Computed values

[PET-OMat-S (machine-learned potential)] SrCa5O6 in #12 (remark: without LO-TO splitting): highest zone-center phonon frequency = 453 cm-1
[SevenNet-0 (machine-learned potential)] CsRbYInO4 in #10: formation energy = -2.06 eV/atom
[optB88-vdW] AlSc4Zr in #123: density of states within about 0.2 eV of the Fermi level = 1.207 states/eV per atom
[PBEsol] Zn3HgSe4 in P-43m: highest zone-centre vibration of the computed cell = 210.6 cm⁻¹, energy of mixing from ZnSe and HgSe in the F-43m structure = 14.67 meV/atom
[HSEsol] TiZn2Si in P4/mmm, +1% biaxial strain in the (001) plane (remark: without LO-TO splitting): highest zone-center phonon frequency = 331 cm-1
[r2SCAN+rVV10] PtAu2Zn3 in #123: volume = 14.9 Å³/atom
[HSE06] ordered LiIn0.5Ga0.5Te2 in #82: calculated band gap = 2.41 eV
[LDA] 3R-GaSe, uniaxial strain ε = -1% along [1-100] (remark: without LO-TO splitting): highest zone-center phonon frequency = 314 cm-1; vs observed: unstrained GaSe (γ, R3m): highest zone-centre phonon = 307.4 cm⁻¹ (single crystal, 298 K, A1 mode, Raman scattering)
[r2SCAN] Zr4InN2S in #187: formation energy = -1.53 eV/atom
[PBEsol] MgYAu2 in Fm-3m: volume = 20.0 Å³/atom
[PBEsol] Fe2CrCSn in #123: lowest optical phonon at the zone centre (negative if imaginary) = 103.3 cm⁻¹
[HSE06] TaNbMoP3 in #8: calculated band gap = 0.00 eV
[r2SCAN] V4GaC2P in #187: density = 5.973 g/cm³, mean distance to the nearest neighbour = 2.159 Å, lattice constant a = 2.992 Å, lattice constant c = 11.78 Å, mean distance from the Ga site to its 12 nearest neighbours = 2.844 Å
[r2SCAN] RbNaCdS2 in #119: hole mass (harmonic mean over directions) = 0.899 m_e
[PBEsol] Cu2Ta3 in #164: density of states within about 0.2 eV of the Fermi level = 0.680 states/eV per atom, elastic constant C11 = 205.4 GPa, elastic constant C12 = 212.5 GPa, elastic constant C13 = 141.3 GPa, elastic constant C33 = 276.9 GPa, elastic constant C44 = 42.84 GPa
[optB86b-vdW+U] scheelite-type CaMoO4, +1% (001) biaxial strain: volume = 13.2 Å³/atom; vs observed: unstrained CaMoO4 (I41/a): volume = 12.98 Å³/atom (diffraction)
[SevenNet-0 (machine-learned potential)] PdPtGe in #129: volume = 16.1 Å³/atom
[LDA] CaCu2As2 in #139: density of states within about 0.2 eV of the Fermi level = 0.375 states/eV per atom
[HSE06] BiSbTe3 in #11: lowest optical phonon at the zone centre (negative if imaginary) = 26.85 cm⁻¹
[PBEsol] CaPbCdO2Br2 in Cm (remark: doubtful): hole mass (harmonic mean over directions) = 0.847 m_e
[MACE-MPA-0 (machine-learned potential)] Tl2Li3I5 in #12: shear modulus (Hill average) = 5.71 GPa, Young's modulus (Hill average) = 14.75 GPa, highest zone-centre vibration of the computed cell = 293.1 cm⁻¹, Poisson's ratio (Hill average) = 0.293, longitudinal speed of sound in a polycrystal = 1.986 km/s, transverse speed of sound in a polycrystal = 1.075 km/s
[PBEsol] Pt2CuZn in #47: density of states within about 0.2 eV of the Fermi level = 0.361 states/eV per atom, mean Fermi velocity = 6.969 10⁵ m/s, shear modulus (Hill average) = 68.58 GPa, Young's modulus (Hill average) = 185.9 GPa, Drude plasma energy (mean over directions) = 6.763 eV, resistivity times mean free path, ρλ (mean over directions) = 9.229 10⁻¹⁶ Ω m²
[PBEsol+DMFT] ordered Mg1.5Hg0.5MnSe3 in #156 (remark: not the ground state): calculated band gap = 1.26 eV
[PET-OMat-S (machine-learned potential)] Hf3SnO8 in #121, +2.4% (001) biaxial strain: energy relative to the unstrained cell = 19.71 meV/atom, mean in-plane stress, positive in tension = 11.13 GPa